Computed values

α-germanium monosulfide
functional: GW (G0W0 from PBEsol)
calculated band gap: 1.68 eV
experiment: band gap 1.7 eV (approximate value)

In2GaAs3 in P3m1
functional: PBE
formation energy: -0.25 eV/atom

cubic LAO, uniaxial [110] strain of -3%
functional: PBEsol
energy relative to the unstrained cell: 11.70 meV/atom
uniaxial stress, positive in tension: -11.64 GPa

bismuth triiodide in P-3, biaxially strained by +2.4% in the (0001) plane
functional: PBE+D3(BJ)
mean electron effective mass: 0.60 m_e

GaAlO3 in Cm
functional: rev-vdW-DF2
hole mass (harmonic mean over directions): 3.419 m_e

Ga2InN3 in P3m1
functional: vdW-DF-cx
volume: 13.1 Å³/atom

zinc indate in I4/mmm
functional: PBEsol
density: 7.171 g/cm³
mean distance to the nearest neighbour: 1.968 Å
lattice constant a: 3.818 Å
lattice constant c: 11.41 Å
mean distance from the In site to its first shell of neighbours: 2.011 Å

chalcopyrite zinc tin arsenide
functional: WC
calculated band gap: 0.00 eV
experiment: band gap 0.73 eV

YZrS2 in R-3m
functional: PBE
density of states within about 0.2 eV of the Fermi level: 0.484 states/eV per atom
mean Fermi velocity: 7.160 10⁵ m/s

SnGe2STe2 in Cm, uniaxial [010] strain of +2%
functional: MACE-MPA-0 (machine-learned potential)
volume: 28.1 Å³/atom

indium monosulfide in C2/m
functional: PET-OMat-S+D3(BJ) (machine-learned potential)
shear modulus (Hill average): 16.35 GPa
Young's modulus (Hill average): 42.79 GPa
Poisson's ratio (Hill average): 0.308

Ba2ZrPbO6 in P4/mmm
functional: LDA
volume: 14.9 Å³/atom

yttrium niobate in P21, biaxially strained by -1% in the (001) plane
functional: PBEsol
calculated band gap: 2.58 eV
experiment: unstrained YNbO4 (C2/c): band gap 4.1 eV (powder, absorption edge and luminescence excitation)

WMo3Se8 in Imm2, +1.6% biaxial strain in the (010) plane
functional: GFN1-xTB (tight binding)
calculated band gap: 1.15 eV

SnCdSe2 in R3m, in the PbCdSe2 lattice
functional: HSE06@PBE
calculated smallest direct gap: 1.748 eV

Na2CuNbO4 in P-6m2
functional: MACE-MPA-0 (machine-learned potential)
lowest optical phonon at the zone centre (negative if imaginary): -54.08 cm⁻¹